Simulation summary

| compound | symmetry | system | functional | remark | result | expt. |
|---|---|---|---|---|---|---|
| Ga₂PAs | P1, triclinic | - | HSE06 | - | theoretical largest energy gap near the Fermi level 2.017 eV; theoretical gap between the highest occupied and lowest unoccupied levels 2.017 eV | GaP0.5As0.5 (alloy, F-43m): band gap = 2.05 eV |
| Sn₃Ge₇ | Imm2, orthorhombic | Vac_Sn× (site 3 of 3), Sn-rich case, periodic cell with 30 atoms | PBEsol | - | E_f 2.23 eV | - |
| RhSrAs | P6₃/mmc, hexagonal | (112̄0) slab, 8.3 Å slab | r2SCAN | - | average DOS within approximately ±0.2 eV of the Fermi level 0.644 states/eV per atom | - |
| BiSrNa | - | (101̄0)-oriented film, ≈7-Å-thick layer, indices in the ordered crystal's lattice basis | LDA | - | ionization potential (IP) 3.37 eV | - |
| ScTlSe2 | R-3m | - | PBEsol | - | cell volume per atom 25.0 A^3/atom | - |
| SnTi₄PN₂ | P6̄m2, hexagonal | (112̄0) slab, 6.2 Å slab | PBEsol | - | average DOS within approximately ±0.2 eV of the Fermi level 0.555 states/eV per atom | - |
| SnCu₄Pd₁₂Sr₈Sb₁₅ | Imm2, orthorhombic | - | PBEsol | - | average DOS within approximately ±0.4 eV of the Fermi level 0.397 states/eV per atom | - |
| trigonal potassium hexahydridosilicate | - | - | PET-OMAD-S (machine-learned potential) | - | C44 12.29 GPa; Poisson's ratio (Voigt–Reuss–Hill average) 0.192; longitudinal acoustic velocity (polycrystalline average) 4.757 km/s; transverse wave speed c_T in a polycrystalline solid 2.937 km/s; θ_D from elastic constants 422.9 K | - |
| NbV₅Ta | P1̄, triclinic | - | v2-sregTM | - | average DOS within approximately ±0.4 eV of the Fermi level 1.517 states/eV per atom | - |
| PbTe₂ | Pnnm, orthorhombic | (001) slab, 4.7 Å slab | HISS+SOC | - | electron affinity 4.04 eV | - |
| Mo₄P₃As₅ | Cm, monoclinic | P_Mo× (next to 5 As and 3 P), 36-atom supercell, referenced to the pure elements | HSE06 | doubtful: it includes the strain energy of another functional's geometry | E_f 3.10 eV | - |
| Mg2Pt3Si | R-3m | - | r2SCAN | - | cell volume per atom 16.0 A^3/atom | - |
| MgHfFe4 | F-43m | Zr substituting for Hf, 1 in 4 | PBEsol | - | average DOS within approximately ±0.4 eV of the Fermi level 0.856 states/eV per atom; spin polarization around the Fermi energy 0.70 %; net magnetic moment of the simulation cell (spin only) 22.65 Bohr magnetons; largest local spin magnetic moment μ_spin 1.571 Bohr magnetons | - |
| CoLaSr | Cmcm, orthorhombic | (001) slab, 9.8 Å slab | r²SCAN+SOC | doubtful: it includes the strain energy of another functional's geometry | surface formation energy 0.53 J m-2 | - |
| Au₃Sb₂ | P2₁/c, monoclinic | Ga_Au (6-fold site), site fraction 1/18 | r2SCAN | - | substitution energy E_sub -0.23 eV | - |
| delafossite silver indium oxide | - | - | LDA | doubtful: the gap is so narrow that the bands may be inverted | electron effective mass 0.29 m_e | - |
| Ag₄Au₄Pd | I4/mmm, tetragonal | (100) slab, 8.6 Å slab | AM05 | - | work function 4.36 eV | - |
| In2GaP2As | Cm | (010) surface, 6.1 Å film | HSE03 | - | electron affinity 4.48 eV | - |
| RhTa | Pmma, orthorhombic | Ti_Ta (site 1 of 2), site fraction 1/12 | HSE06 | - | substitution energy E_sub -0.44 eV | - |
| rock-salt thulium arsenide | Fm3̄m, cubic | - | PBEsol | - | lattice parameter along the a axis 5.707 Å; density 8.716 g/cm3; nearest-neighbor distance averaged over all atoms 2.853 Å; separation of the closest pair of atoms 2.853 Å | a = 5.711 Å (diffraction) |
| CuK₂O₂ | I4/mmm, tetragonal | - | SevenNet-0 (machine-learned potential) | - | C44 8.88 GPa; Poisson's ratio (Voigt–Reuss–Hill average) 0.315; longitudinal acoustic velocity (polycrystalline average) 4.131 km/s; transverse wave speed c_T in a polycrystalline solid 2.148 km/s; θ_D from elastic constants 262.1 K | - |
| CeNaSe₂ | R3̄m, rhombohedral | Vac_Na×, 28-atom host supercell | r2SCAN | - | net magnetic moment of the simulation cell (spin only) 6.001 Bohr magnetons; largest local spin magnetic moment μ_spin 0.903 Bohr magnetons | - |
| IrMgNaH₆ | F4̄3m, cubic | Sn_Ir, site fraction 1/4 | PBEsol | - | theoretical largest energy gap near the Fermi level 1.554 eV; theoretical gap between the highest occupied and lowest unoccupied levels 0.000 eV | - |
| C11b PdTi₂ | - | (101) slab, 14.7 Å slab | r²SCAN+SOC | doubtful: it includes the strain energy of another functional's geometry | surface formation energy 2.21 J m-2 | - |